Within HSE06, tetragonal silicon disulfide in I-42d is found to have a calculated E_g of 4.22 eV.
Within HSE06, monoclinic Br2 Cl1 I3 Rb2 Zr1 in Cm (+1% uniaxial strain along [001]) is found to have a calculated E_g of 2.95 eV.
KLaSTe in R3m was studied in HSE06, where its calculated E_g equals 2.39 eV.
trigonal Ca1 Mg5 Sb4 in P-3m1 (on the lattice of CaMg5As4) was studied in HSE06, where its calculated E_g equals 0.75 eV.
Within r2SCAN+rVV10, tetragonal ordered Mo0.25W0.75O3 in P4 is found to have a calculated E_g of 1.21 eV.
tetragonal Ge1 Ni2 S4 in I-42m was studied in HSE06 (remark: doubtful: a missing or small moment may come from starting with too little spin, or none), where its calculated E_g equals 0.00 eV.
rhombohedral Cd1 Cu1 Mg2 S4 in R3m was studied in HSE06, where its calculated E_g equals 0.00 eV.
tetragonal ordered In0.2Al0.8P in I-4 was studied in r2SCAN0, where its calculated E_g equals 3.20 eV.
tetragonal Ba2 O6 Ru1 Sr1 in I4/m (-1.5% biaxial strain in the (001) plane) was studied in PBEsol+SOC (remark: not the ground state), where its calculated E_g equals 0.00 eV.
Within HSE06, monoclinic Al2 Ba2 O5 in C2/m is found to have a calculated E_g of 5.20 eV.
monoclinic Nb1 Ta2 in C2/m was studied in PBEsol, where its calculated E_g equals 0.00 eV.
Within r2SCAN+D3(BJ), orthorhombic In1 Sb1 Se3 in Cmc21 (+1.5% uniaxial strain along [100]) is found to have a calculated E_g of 0.37 eV. When unstrained In1 Sb1 Se3 (Pnma) is measured, the band gap is 0.92 eV (optical measurement).
Within HSE06, orthorhombic Hf1 Nb2 Rh6 Zn3 in Immm is found to have a calculated E_g of 0.00 eV.
Within MS-B86bl, hexagonal Al1 As1 N2 Ti4 in P-6m2 is found to have a calculated E_g of 0.00 eV.
Within HSE06, rhombohedral Bi2 In1 S4 Tl1 in R-3m (1 + 1 superlattice) is found to have a calculated E_g of 0.54 eV.
tetragonal Ir2 Pt1 Zr1 in P4/mmm was studied in HSE12s, where its calculated E_g equals 0.00 eV.
rhombohedral Ag1 I1 Pb1 Se1 in R3m was studied in PBE0, where its calculated E_g equals 2.44 eV.
Within HSE06, monoclinic As3 La6 Sb1 Se2 in C2 is found to have a calculated E_g of 0.00 eV.
Within MS2, orthorhombic Al1 Ba2 Zn2 in Immm is found to have a calculated E_g of 0.00 eV.
tetragonal C1 Ge4 Si5 in I-4m2 (at 12 GPa) was studied in HSE12s, where its calculated E_g equals 0.00 eV.
Sn2Si3C4Ge in R3m (at 1.5 GPa) was studied in HSEsol, where its calculated E_g equals 0.00 eV.
tetragonal ordered AlP0.4As0.6 in I-4m2 (-2% biaxial strain in the (110) plane) was studied in PBE0, where its calculated E_g equals 2.61 eV.
tetragonal Ir1 Mo1 in P4/mmm was studied in r2SCAN, where its calculated E_g equals 0.00 eV. As measured, Ir1 Mo1 (Pmma) has a band gap of 0 eV (a metal, no gap).
Within WC, trigonal La1 P2 Pd2 Sr1 in P-3m1 is found to have a calculated E_g of 0.00 eV.
Within HSE06, monoclinic Ge1 K3 Se3 in C2/m (-3.6% biaxial strain in the (010) plane) is found to have a calculated E_g of 2.91 eV.
monoclinic Ce3 Li2 Na1 S6 in C2/m was studied in HSE06, where its calculated E_g equals 2.74 eV.
Within HISS, trigonal B1 Sc2 in P-3m1 is found to have a calculated E_g of 0.00 eV.
monoclinic Ga1 In1 N4 Sc2 in P2/m (+1.6% biaxial strain in the (001) plane) was studied in DD-r2SCANH, where its calculated E_g equals 2.62 eV.
4H-germanium in P63/mmc (-2.4% uniaxial strain along [11-20], other dimensions held) was studied in r2SCAN+D3(BJ), where its calculated E_g equals 0.29 eV.
Within LDA, triclinic Cd4 Hg2 S4 Se1 Te1 in P1 (+4.5% biaxial strain in the (001) plane) is found to have a calculated E_g of 0.00 eV.
Within LDA, Ca3AsIBr2 in P4/mmm is found to have a calculated E_g of 1.29 eV.
V6ZnSb in Pm-3 was studied in PBEsol+DMFT, where its calculated E_g equals 0.00 eV.